Computed values

kotulskite (palladium monotelluride), [0001] axis strained uniaxially by -2.25%; HSE; volume: 21.1 Å³ per atom [experiment: unstrained PdTe (P63/mmc): volume = 21.17 Å³/atom (diffraction)]
BePbSSe (R3m); GGA-PBEsol; elastic constant C33: 12.26 GPa; elastic constant C44: 2.87 GPa; Poisson's ratio (Hill average): 0.271
SrZnSeO5 (#15), lattice parameters set to SrZnTeO5 values; HSE; lowest optical phonon at the zone centre (negative if imaginary): -250.3 cm⁻¹
Mg3CuAl3Si2 (P-62m); HSE; density of states within about 0.2 eV of the Fermi level: 0.251 states/eV per atom
MgSb2 (#33); WC; volume: 36.0 Å³ per atom
CsYTe2 (#164); PET-OMat-S (machine-learned potential); lowest optical phonon at the zone centre (negative if imaginary): 42.85 cm⁻¹; mean lattice thermal conductivity at 300 K: 1.423 W/(m K); lattice thermal conductivity across the c axis at 300 K: 1.652 W/(m K); lattice thermal conductivity along the c axis at 300 K: 0.964 W/(m K); mean lattice thermal conductivity at 300 K with a single isotope of each element: 1.427 W/(m K)
TaNb2Au6Ga3 (Cmmm); HSE; calculated band gap: 0.00 eV
Hg4SiGe3Te4 (P3m1); PET-OMat-S (machine-learned potential); lowest optical phonon at the zone centre (negative if imaginary): 36.60 cm⁻¹
ZnNbCu4 (#216), lattice parameters set to MgNbCu4 values; PET-OMat-S (machine-learned potential); lowest optical phonon at the zone centre (negative if imaginary): 68.30 cm⁻¹
AgSnGaF6 (P3); HSE06+BSE; binding energy of the lowest direct exciton: 2.120 eV; energy of the lowest bright exciton: 4.457 eV; refractive index at 589 nm with excitons: 1.869
antiperovskite Mg3NSb, +1.6% (001) biaxial strain, out-of-plane dimension fixed; vdW-DF-cx; energy relative to the unstrained cell: 5.217 meV/atom; mean in-plane stress, positive in tension: 2.925 GPa
B2Al4Sb5As (#156); HSE; lowest optical phonon at the zone centre (negative if imaginary): 38.11 cm⁻¹
TiNbMoRu (F-43m); AM05; density of states within about 0.2 eV of the Fermi level: 0.755 states/eV per atom; mean Fermi velocity: 4.145 10⁵ m/s
Al2B4As3P3 (#8); PET-OMat-S (machine-learned potential); bulk modulus: 104 GPa
WMo2SSe5 (#8); r²SCAN+rVV10+SOC (remark: doubtful); mean electron effective mass: 0.59 electron masses
ZnAc2O4 (#139); HSE; elastic constant C33: 243.8 GPa; elastic constant C44: 69.44 GPa; Poisson's ratio (Hill average): 0.295; longitudinal speed of sound in a polycrystal: 5.037 km/s; transverse speed of sound in a polycrystal: 2.716 km/s; elastic Debye temperature: 367.7 K
Cu4Fe2SiGeS8 (#6); GGA-PBEsol; elastic Debye temperature: 352.5 K
Cd4ZnHgSe6 (#8); r²SCAN+rVV10; volume: 27.4 Å³ per atom
Bi2ScAlO6 (R3), +0.75% biaxial strain in the (0001) plane; r²SCAN+D3(BJ); energy relative to the unstrained cell: 1.432 meV/atom; mean in-plane stress, positive in tension: 2.502 GPa
NaZn2GaO4 (#121), (110)-plane biaxial strain: +1%; PBEsol+U; volume: 11.8 Å³ per atom
zinc-blende InSb (F-43m), +1.2% uniaxial strain along [110]; r²SCAN; volume: 35.4 Å³ per atom [experiment: unstrained InSb (F-43m): volume = 33.85 Å³/atom (diffraction)]
Y3AuCu2 (P4/mmm); HSE; elastic constant C33: 117.4 GPa; elastic constant C44: 34.34 GPa; Poisson's ratio (Hill average): 0.320; longitudinal speed of sound in a polycrystal: 3.899 km/s; transverse speed of sound in a polycrystal: 2.005 km/s; elastic Debye temperature: 238.6 K
HgZn2CdSSe3 (#8), (001)-plane biaxial strain: -0.75%; Stillinger-Weber (force field); lowest optical phonon at the zone centre (negative if imaginary): 60.26 cm⁻¹
Hf4InPtN2 (#187); HSEsol; density of states within about 0.2 eV of the Fermi level: 0.354 states/eV per atom
strontium nitride chloride (#194); HSE; calculated smallest direct gap: 3.039 eV
K2PbGeBr6 (#146), under an applied pressure of 6 GPa; MS-B86bl; calculated band gap: 1.97 eV
zinc orthostannate (#141), under an applied pressure of 9 GPa; PBEsol+D3(BJ) (remark: doubtful); mean electronic relative permittivity: 5.362; long-wavelength refractive index (mean over directions): 2.316 [experiment: Zn2SnO4 (Fd-3m): electronic permittivity = 4.13 (film, optical reflectance); Zn2SnO4 (Fd-3m) at ambient pressure: refractive index = 2]
Al3GaSnSb2Te (#8); PET-OMAD-S (machine-learned potential); shear modulus (Hill average): 25.46 GPa; Young's modulus (Hill average): 64.40 GPa; highest zone-centre vibration of the computed cell: 330.3 cm⁻¹; energy of mixing from Ga4SnSb2Te and Al4SnSb2Te in the I-42m structure: 0.666 meV/atom; Poisson's ratio (Hill average): 0.265; longitudinal speed of sound in a polycrystal: 4.194 km/s
Li2Al2SSe3 (#5); DSH; calculated smallest direct gap: 4.875 eV
BaGaSi (#129); HSE; density of states within about 0.4 eV of the Fermi level: 0.352 states/eV per atom; highest zone-centre vibration of the computed cell: 272.7 cm⁻¹
Na2HgO2 (#139), [100] axis strained uniaxially by -1.5%; PBEsol+D3; energy relative to the unstrained cell: 0.772 meV/atom; uniaxial stress, positive in tension: -1.161 GPa
stannite Cu2ZnGeS4 (I-42m), +2.4% uniaxial strain along [001]; LDA; lowest optical phonon at the zone centre (negative if imaginary): 84.93 cm⁻¹